{"formula": "D019 Fe3Ga", "case": "+1.6% uniaxial strain along [0001], other dimensions held", "xc": "PBEsol", "remark": "without LO-TO splitting", "highest optical phonon frequency at Γ [1/cm]": 297}
{"formula": "Sc2RuNi", "sg": "Fm-3m", "xc": "PET-OMat-S (machine-learned potential)", "remark": "without LO-TO splitting", "highest optical phonon frequency at Γ [1/cm]": 260}
{"formula": "Na2TaNb5O16", "sg": "P1", "xc": "SevenNet-0 (machine-learned potential)", "remark": "without LO-TO splitting", "highest optical phonon frequency at Γ [1/cm]": 859}
{"formula": "B2ClBr5", "sg": "Pm", "xc": "vdW-DF", "remark": "without LO-TO splitting", "highest optical phonon frequency at Γ [1/cm]": 842}
{"formula": "chalcopyrite CdGeAs2", "case": "+3.6% shear strain between [001] and [110]", "xc": "SOGGA", "remark": "without LO-TO splitting", "highest optical phonon frequency at Γ [1/cm]": 269, "lab value": "CdGeAs2 (I-42d): highest zone-centre phonon 274 cm⁻¹ (at room temperature, by Raman scattering, on a slice of an ingot)"}
{"formula": "Hf3Mn2Pd", "sg": "P4/mmm", "xc": "PBEsol", "remark": "without LO-TO splitting", "highest optical phonon frequency at Γ [1/cm]": 246}
{"formula": "WSnSSe3", "sg": "Pmn2_1", "xc": "rVV10", "remark": "without LO-TO splitting", "highest optical phonon frequency at Γ [1/cm]": 327}
{"formula": "AgZn2InO4", "sg": "I-42m", "case": "-1% uniaxial strain along [110]", "xc": "r²SCAN", "remark": "without LO-TO splitting", "highest optical phonon frequency at Γ [1/cm]": 577}